SnSi2CGe2 in P3m1, -2% biaxial strain in the (0001) plane by PET-MAD-S 1.6+D3(BJ) (machine-learned potential) → volume 18.6 Å³/atom
rock-salt InN, at a pressure of 10 GPa by PBE → volume 12.3 Å³/atom; vs experiment: InN (P63mc) at ambient pressure: volume 15.39 Å³/atom (diffraction)
Ta$_{2}$TiN$_{3}$ in P$\bar{6}$m2, at a pressure of 4 GPa by LDA → volume 10.0 Å³/atom
HfZrO4 in P-4m2, +1.6% uniaxial strain along [110] by PBEsol → volume 11.1 Å³/atom